HfSnGe2O8 [#35] | MACE-MPA-0+D3(BJ) (machine-learned potential) | enthalpy of formation -2.31 eV atom⁻¹
VMo3N4 [P2/m] | LDA | enthalpy of formation -1.25 eV atom⁻¹
SnVGe2 [P-4m2] | PBEsol | enthalpy of formation 0.56 eV atom⁻¹
ZrSi3C4 [Pmm2] | rev-vdW-DF2 | enthalpy of formation 0.55 eV atom⁻¹
Ga2Al3N2As3 [#8] | PBEsol | enthalpy of formation -0.42 eV atom⁻¹
Sn2BiTaO6 [#148] | PBEsol | enthalpy of formation -1.76 eV atom⁻¹
V4TaC5 [I4/mmm] | LDA | enthalpy of formation -0.50 eV atom⁻¹
In6AlAs7 [#8] | PBEsol+D3 (remark: doubtful: it includes the strain energy of another functional's geometry) | enthalpy of formation -0.23 eV atom⁻¹
HfSiO4 [Cmmm] | LDA | enthalpy of formation -3.40 eV atom⁻¹ [experiment: HfSiO4 (I41/amd): formation enthalpy = -2050 kJ/mol, or -3.542 eV/atom (powder, 298 K, drop solution calorimetry)]
KLaTi2O6 [Amm2] | MACE-MPA-0 (machine-learned potential) | enthalpy of formation -3.20 eV atom⁻¹
CoCu3 [#65] | PBEsol | enthalpy of formation 0.13 eV atom⁻¹
Zr4CN3 [#65] | SevenNet-0 (machine-learned potential) | enthalpy of formation -1.54 eV atom⁻¹